formula	space group	functional	calculated Eg (with SOC) [eV]	expt.
tetragonal Tl-2201	-	r²SCAN	0.00	-
YbNiSn	Pnma, orthorhombic	r²SCAN	0.00	band gap = 0 eV (a metal, no gap)
Ti3CrIr12	P4/mmm, tetragonal	r²SCAN	0.00	-
In3S4	Fd-3m, cubic	HSE	0.00	-
Tl2CrPuS4	P2/m, monoclinic	r²SCAN	0.00	-
SrNi3Sn2	P63/mmc	r²SCAN	0.00	-
Ca3Pd8Sb	R3m, rhombohedral	r²SCAN	0.00	-
LaRh3Sn2	P6/mmm	r²SCAN	0.00	-
Sc4Pt3Ge	R-3m, rhombohedral	r²SCAN	0.00	-
Pd2Cu2Au5	P-1, triclinic	r²SCAN	0.00	-
La4GeTeS2	P2/m, monoclinic	HSE	0.00	-
Pd3SbAs	C2/m, monoclinic	HSE	0.00	-
PdAu2Bi6	P2_1/c, monoclinic	r2SCAN+rVV10	0.00	-
CaNiSn3	I4mm, tetragonal	r²SCAN	0.00	-
Pd5CuAu4	P4/mmm	r²SCAN	0.00	-
YHg3	P6_3/mmc, hexagonal	r²SCAN	0.00	band gap = 0 eV (a metal, no gap)
Sr3InO	C2/m, monoclinic	HSE	0.00	-
Hf2Au2In	P4_2/mnm, tetragonal	r²SCAN	0.00	-
LaMg8Sb6	R-3, rhombohedral	r2SCAN+rVV10	0.00	-
Ac3Zn2MnO9	P-3m1, trigonal	r2SCAN+U	0.00	-
Pd3PtSe8	R-3m, rhombohedral	HSE	0.00	-
Au5In	C2/m, monoclinic	r²SCAN	0.00	-
MnRhIr2	I-4m2	r²SCAN	0.00	-
HfAgAu2	Fm-3m, cubic	r²SCAN	0.00	-